With PBEsol, we obtain for the (110) surface of InCo (Pm-3m) (17.4 Å film) an electron work function of 4.65 eV.
Calculations on a slab cut parallel to the (101) plane of AgIn2 (roughly 9 Å in thickness, outermost In sites occupied by Au) with PBE yield an electron work function of 3.90 eV.
Calculations on a slab cut parallel to the (110) plane of TiFe (roughly 12 Å in thickness, outermost Fe sites occupied by Ru) with r2SCAN yield an electron work function of 4.82 eV.
Calculations on a Si2CGe(11-20) slab (P3m1) (thickness t = 8.5 Å) with PBEsol yield an electron work function of 4.37 eV.
Calculations on a B2 CoFe(110) slab (thickness t = 6.0 Å) with PBE yield an electron work function of 4.83 eV.
With PBEsol, we obtain for the (110) surface of Ti2ZnSi (Pmmm) (8.9 Å film) an electron work function of 4.58 eV.
Calculations on a NiPdGe2(100) slab (Pmn21) (thickness t = 3.5 Å) with PBEsol yield an electron work function of 4.86 eV.
With r2SCAN, we obtain for a slab cut parallel to the (100) plane of Pt3Au2Cu (about 9 Å thick, orientation given in the ordered crystal's axes, with indium in place of the outermost gold) an electron work function of 4.61 eV.
Calculations on an IrCu(11-20) slab (P-6m2) (thickness t = 8.0 Å) with PBE yield an electron work function of 4.59 eV.
Calculations on a nanosheet of TaMoS4 (Pm) (1 monolayer) with optB88-vdW yield an electron work function of 6.20 eV.
Calculations on a slab cut parallel to the (110) plane of MgZnO2 (≈8-Å-thick layer, film plane {100} in the underlying cubic frame, outermost Zn exchanged for Hg) with PBE yield an electron work function of 3.40 eV.
Calculations on the (110) surface of NiMg (Pm-3m) (12.8 Å film) with PBEsol yield an electron work function of 3.97 eV.
With LDA, we obtain for a sheet of graphite (C) (P63/mmc) (4 layers) (remark: doubtful) an electron work function of 4.54 eV. Measurements on C (monolayer graphene, P63/mmc) find a work function of 4.62 eV (monolayer, photoemission low kinetic energy cutoff).
Calculations on a B2 nickel monoaluminide(110) slab (Pm-3m) (thickness t = 18.4 Å) with PBE yield an electron work function of 4.75 eV. In experiments on it, the work function is 4.81 eV (CsCl structure (B2), (110) face, photoemission low-energy cutoff).
With vdW-DF-cx, we obtain for an alpha-molybdenum disilicide(001) slab (I4/mmm) (thickness t = 11.7 Å) an electron work function of 4.57 eV. When MoSi2 (I4/mmm) is measured, the work function is 4.73 eV.
Calculations on the (11-20) surface of hexagonal WSi2 (P6222) (3.1 Å film) with LDA (remark: doubtful) yield an electron work function of 4.83 eV. Experimentally, WSi2 (I4/mmm) has a work function of 4.7 eV (approximate mid-value of reported values).
Calculations on the (001) surface of W2MoSi6 (C2/m) (13.4 Å film) with r2SCAN yield an electron work function of 3.98 eV.
Calculations on the (100) surface of MoGeSi (Pmn21) (6.8 Å film) with LDA yield an electron work function of 4.65 eV.
With r2SCAN, we obtain for a cubic boron phosphide(110) slab (thickness t = 4.8 Å) an electron work function of 6.05 eV.
With PBEsol, we obtain for a ZrTiSi2(100) slab (Pmn21) (thickness t = 3.7 Å) an electron work function of 4.08 eV.
Calculations on a sheet of PbGeCTe (R3m) (3 layers) with LDA (remark: doubtful) yield an electron work function of 3.50 eV.
With SCAN, we obtain for sulfur-site phosphorus (PS) in a sheet of Ge2SSe (in-plane strain εxx = εyy = -1.2%, 25% P) an electron work function of 5.04 eV.
Calculations on a CSi3(11-20) slab (P3m1) (thickness t = 5.1 Å) with LDA yield an electron work function of 5.27 eV.
With r2SCAN, we obtain for an IrNiGeSi(110) slab (Pmm2) (thickness t = 9.1 Å) an electron work function of 4.86 eV.